1. westerveldite (FeAs), at 10 GPa: DFT (PBE) lattice constant a 5.384 Å, lattice constant b 3.189 Å, lattice constant c 5.935 Å, density 8.523 g/cm³, mean distance to the nearest neighbour 2.301 Å, shortest distance from Fe to its first shell of neighbours 2.301 Å [experimental value: FeAs (Pnma) at ambient pressure: density = 7.83 g/cm³; FeAs (orthorhombic MnP-type, Pnma): a = 5.439, b = 3.373, c = 6.026 Å (300 K, powder XRD, on the paper's own axes)]
2. Pd3Cu3Sn2 (R-3m): DFT (PBE) lattice constant a 4.479 Å, lattice constant c 21.80 Å, density 9.828 g/cm³, mean distance to the nearest neighbour 2.658 Å
3. HfWO5 (Pm), +4.5% biaxial strain in the (100) plane: DFT (PBEsol) lattice constant a 3.837 Å, lattice constant b 3.962 Å, lattice constant c 6.848 Å, density 7.287 g/cm³, mean distance to the nearest neighbour 1.925 Å, shortest distance from W to its first shell of neighbours 1.788 Å
4. MgSnO2 (P4mm): PBE+D3(BJ) lattice constant a 3.868 Å, lattice constant c 4.595 Å, density 4.227 g/cm³, mean distance to the nearest neighbour 2.058 Å